Formula, Symmetry, Case, Theory, Remark, Average volume per atom [Å^3/atom], measured
MgCd3S2Se2, Fmm2, -, DFT-PBEsol, -, 25.8, -
HfS3, P21/m, -, MACE-MPA-0+D3(BJ) (machine-learned potential), -, 19.7, -
BaNbB4, Cmmm, -, DFT-r2SCAN, -, 11.9, -
half-Heusler LiZnAs, F-43m, +1% uniaxial strain along [110], DFT-r2SCAN, -, 17.3, -
BaScZn, P4/mmm, -, r2SCAN+SOC, -, 29.4, -
ordered CdAs0.75P1.25, P2, -, DFT-r2SCAN, -, 23.5, -
WAlO4, C2/m, +0.5% biaxial strain in the (010) plane, DFT-HSE06, -, 9.9, unstrained WAlO4 (C2/m): volume 9.78 Å³/atom (diffraction)
InB3PSb3, Pmm2, -, PET-OMat-S (machine-learned potential), -, 20.9, -
Sc3AuGa2AlGe2, Amm2, -, r2SCAN+SOC, -, 17.9, -
MgSe2, R-3m, +3.6% biaxial strain in the (0001) plane, DFT-PBEsol, -, 25.9, -
NbZrCN, R3m, -, rVV10, -, 12.0, -
Zr4C2TeSe, P-6m2, -, DFT-PBEsol, -, 16.8, -
ScBi5Ga2O2, I4/mmm, -, DFT-r2SCAN, -, 24.1, -
NbVAl, Imma, -, DFT-r2SCAN, -, 15.6, -
MgLu3O, Pm-3m, -, DFT-HSE06, -, 21.0, -
27R-carborundum, R3m, +3% uniaxial strain along [1-100], DFT-PBEsol, -, 10.6, "unstrained SiC (27-layer polytype, R3m): volume 10.34 Å³/atom (diffraction)"
pyrite-type SnO2, Pa-3, -, DFT-r2SCAN, -, 11.1, SnO2 (P42/mnm): volume 11.91 Å³/atom (diffraction)
Si2CGe, Pmm2, -2.25% uniaxial strain along [010], DFT-HSE06, -, 15.2, -
CaCuSb, P4/nmm, -, DFT (LDA), -, 21.4, CaCuSb (P63/mmc): volume 23.29 Å³/atom (diffraction)
LuAlCl6, C2, -, rVV10, -, 25.4, -
NiSnF6, R-3, at 10 GPa, MS-PBEl, -, 11.4, NiSnF6 (R-3) at ambient pressure: volume 13.18 Å³/atom (diffraction)
HgZn2CdSSe3, Cm, -, Stillinger-Weber (force field), -, 24.5, -
Y2TeS, P63/mmc, -, PET-MAD-S 1.6 (machine-learned potential), -, 25.0, -
La8AgAuAl2, I4/mmm, -, PET-OMat-S (machine-learned potential), -, 30.6, -
SrB2SiS6, P1, -, vdW-DF3-opt1, -, 18.1, -
Na2CuAsS4, I-42m, -, DFT-PBEsol, -, 22.4, -
NaAuF6, R-3m, at 1.5 GPa, DFT (LDA), -, 11.8, -
Ba2Sr3Pt, C2/m, -, DFT-r2SCAN, -, 50.7, -
MgCdVO4, Cm, -, PET-OMat-S (machine-learned potential), -, 12.9, -
Sr2CdIn3, Cm, -, PET-OMat-S (machine-learned potential), -, 30.4, -
SrPbFeBiO6, F-43m, -, DFT-r2SCAN, "not the ground state; doubtful: the run may have ended in a false, metastable or unconverged electronic or spin state", 13.5, -
Cu2VS4, P-42m, +2.4% biaxial strain in the (001) plane, optB88-vdW, -, 21.7, -